Simulation summary

We ran PBE+SOC on ZnO (remark: without LO-TO splitting) and found that its maximum zone-center phonon frequency (no LO-TO splitting) is 524 cm⁻¹. Experiment gives it a highest zone-centre phonon of 552 cm⁻¹ (the silent B1 mode, at 10 K, by inelastic neutron scattering, on a single crystal).
We ran PBEsol on LaMnO3 (R-3c) (spins alternating (0001) planes) and found that its crystal density is 6.933 g/cm3 and its mean nearest-neighbour (NN) spacing is 2.017 Å. Measurements on LaMnO3 (trigonal R-3c) find a density of 6.785 g/cm³ (polycrystal, XRD Rietveld).
We ran PBEsol on Cu4ClI3 (Cm) and found that its lattice parameter a is 15.14 Å, its b-axis lattice constant is 4.111 Å, its unit cell dimension c is 7.041 Å, its crystal density is 5.721 g/cm3, its mean nearest-neighbour (NN) spacing is 2.445 Å and its β (conventional cell) is 117.4 °.
When Cr2ZrHf2N5 (R3m) is calculated with MACE-MPA-0 (machine-learned potential), the C44 is 126.2 GPa, the Poisson's ratio (Hill) is 0.284, the polycrystalline longitudinal sound velocity is 6.232 km s⁻¹, the transverse sound velocity vt of the polycrystalline aggregate is 3.420 km s⁻¹ and the Debye temperature from elastic constants is 516.8 K.
When ZrPCl (P-4m2) (at 1 GPa) is calculated with TPSS, the CBM effective mass is 0.24 m0.
When InLu3N4 (I4/mmm) is calculated with r2SCAN, the calculated band gap is 1.14 eV.
When Ge3HfO8 (Immm) (+1.5% uniaxial strain along [010]) is calculated with HSE06@PBE, the calculated lowest direct band-gap energy E_dir is 3.286 eV.
When TiSi2O6 (C2) (+2% biaxial strain in the (100) plane) is calculated with rigid-ion Morse (force field), the volume per atom is 14.8 Å³/atom.
We ran optB88-vdW on cubic CaTiO3 (Pm-3m) and found that its volume per atom is 11.6 Å³/atom. Experimentally, CaTiO3 (Pnma) has a volume of 11.18 Å³/atom (diffraction).
We ran PBEsol on Co8Nb3Ta (P3m1) (no spin) and found that its volume per atom is 12.2 Å³/atom.
When W2AgLaO8 (C2/m) is calculated with PBEsol, the E_form is -2.31 eV per atom.
When Ti2HfSiO8 (Pm) is calculated with r2SCAN, the hole eff. mass (directional harmonic avg.) is 1.834 m0.
We ran PBE on Zn2NBr (Pnma) (+1.2% biaxial strain in the (100) plane) (remark: doubtful) and found that its hole eff. mass (directional harmonic avg.) is 0.726 m0.
When IrPtAl2 (P4/mmm) is calculated with LDA (VWN), the mean density of states in a window of roughly ±0.2 eV centred on EF is 0.394 states/eV per atom and the Fermi velocity averaged over the Fermi surface is 5.447 10⁵ m/s.
When AgReO4 (I41/a) (+2.4% biaxial strain in the (100) plane) is calculated with WC, the volume per atom is 13.8 Å³/atom. When unstrained AgReO4 (I41/a) is measured, the volume is 14.18 Å³/atom (297 K, diffraction).
When Ga4TeSe3 (P2/m) is calculated with PET-MAD-S 1.6+D3(BJ) (machine-learned potential), the volume per atom is 25.9 Å³/atom.
When Ta6CN5 (P2/m) is calculated with PBEsol, the lattice parameter a is 5.365 Å, the b-axis lattice constant is 3.113 Å, the unit cell dimension c is 7.584 Å, the crystal density is 15.31 g/cm3, the mean nearest-neighbour (NN) spacing is 2.174 Å and the β (conventional cell) is 90.18 °.
We ran HSE06@PBE on BiSbSTe2 (Cm) and found that its calculated band gap is 0.60 eV.
When LaHF (F-43m) (at 12 GPa) is calculated with r2SCAN, the volume per atom is 14.3 Å³/atom.
When Al2PSb (R3m) (at 4 GPa) is calculated with PBEsol, the calculated lowest direct band-gap energy E_dir is 0.538 eV.
We ran LDA on CuBa2HgO4 (P4/mmm) (+1.5% biaxial strain in the (001) plane) (remark: without LO-TO splitting) and found that its maximum zone-center phonon frequency (no LO-TO splitting) is 628 cm⁻¹.
We ran r2SCAN on GeSiO4 (Imm2) (at 5 GPa) and found that its volume per atom is 16.4 Å³/atom.
When TiN (+1.5% biaxial strain in the (001) plane, other dimensions held) is calculated with PBEsol (remark: without LO-TO splitting), the maximum zone-center phonon frequency (no LO-TO splitting) is 531 cm⁻¹.
We ran PET-OMat-S (machine-learned potential) on AlBiO3 (R3m) (+1.5% biaxial strain in the (0001) plane, other dimensions held) and found that its E(ε) − E(0) is 5.496 meV/atom and its average in-plane stress (tensile positive) is 4.913 GPa.